DFT results

hexagonal InFeO3 (P63/mmc), at 3 GPa | PBEsol (remark: not the ground state; doubtful) | atomic volume: 11.0 Å³/atom [experiment: InFeO3 (P63/mmc) at ambient pressure: volume 11.67 Å³/atom (296 K, diffraction)]
W2SnS3Se3 (Cm), biaxially strained by +1.6% in the (001) plane | HSE06+D3(BJ) | calculated VBM–CBM gap: 0.83 eV
TaS2 (R-3m), -2.4% (0001) biaxial strain, out-of-plane dimension fixed | HSE06+D3(BJ) | calculated VBM–CBM gap: 0.00 eV
AgCd2AlTe4 (I-42m), pressure: 1.5 GPa | PBEsol | lowest Γ-point phonon frequency excluding acoustic modes (imaginary reported as negative): 26.28 1/cm
In4GaPAs4 (Imm2) | BEEF-vdW | bulk modulus K: 49 GPa
La2Ru3Pt (R-3m) | SevenNet-l3i5 (machine-learned potential) | lowest Γ-point phonon frequency excluding acoustic modes (imaginary reported as negative): 32.56 1/cm
CdSnPAs (I212121) | r2SCAN | electron effective mass: 0.03 mₑ
SnSi5 (P3m1) | PET-MAD-S 1.6 (machine-learned potential) | lowest Γ-point phonon frequency excluding acoustic modes (imaginary reported as negative): 69.01 1/cm | lattice thermal conductivity (κxx + κyy + κzz)/3 at 300 K: 43.74 W/(m K) | κ_lat ⊥ c at 300 K: 54.47 W/(m K) | c-axis phonon thermal conductivity κph at T = 300 K: 22.27 W/(m K) | average lattice thermal conductivity of the isotopically pure crystal at 300 K: 48.19 W/(m K)
NbPd2Al (P4/mmm) | HISS | calculated VBM–CBM gap: 0.00 eV
Pt2CoIn (P4/mmm) | HSE06 | magnetic moment: 0.53 μB/atom
Al7As4Sb3 (R3m) | HISS | calculated VBM–CBM gap: 1.50 eV [experiment: Al7As4Sb3 (alloy, F-43m): band gap 1.64 eV (film, photocurrent spectrum)]
TiRuTe (F-43m) | TASK | calculated minimum vertical band gap: 2.042 eV
InAl2PAs2 (I-4m2) | WC | calculated VBM–CBM gap: 1.12 eV
Cd2HfSnO6 (R3), biaxially strained by -1.5% in the (0001) plane | optB88-vdW | calculated VBM–CBM gap: 2.14 eV
Ti6MoWGe4 (C2/m) | r2SCAN (remark: without LO-TO splitting) | highest-frequency Γ mode without LO–TO splitting: 331 1/cm
Cd5Se3Te2 (Imm2), -1.6% biaxial strain in the (010) plane | HSE06 | calculated VBM–CBM gap: 1.27 eV [experiment: CdSe0.6Te0.4 (hexagonal, P63mc): band gap 1.55 eV (film, optical absorption)]
Mo2TiSi3 (Amm2), -0.75% uniaxial strain along [010] | r2SCAN | N(E) within ~0.2 eV of EF: 0.136 states/eV per atom | E(ε) − E(0): 0.769 meV per atom | axial stress under uniaxial loading (tensile positive): -2.394 GPa
BaSr2CaSe2S2 (P2/m) | r2SCAN | atomic volume: 29.7 Å³/atom
BiPSe2I2 (Pm) | r2SCAN | calculated minimum vertical band gap: 1.293 eV
tetragonal MgH2 | PBE0 | calculated minimum vertical band gap: 6.561 eV
Mn4Zn3GaSi4 (Amm2), cell parameters taken from Mn4Zn3GaGe4 | r2SCAN | lowest Γ-point phonon frequency excluding acoustic modes (imaginary reported as negative): 96.70 1/cm
Ta3Sn (Pm-3n), -1% uniaxial strain along [111] | r2SCAN | N(E) within ~0.2 eV of EF: 1.096 states/eV per atom
AgGaSeTe (Cc), pressure: 6 GPa | r2SCAN | calculated minimum vertical band gap: 1.084 eV
Cu5InP (P4/mmm) | r2SCAN | resistivity ρ at 300 K: 10.1 μΩ-cm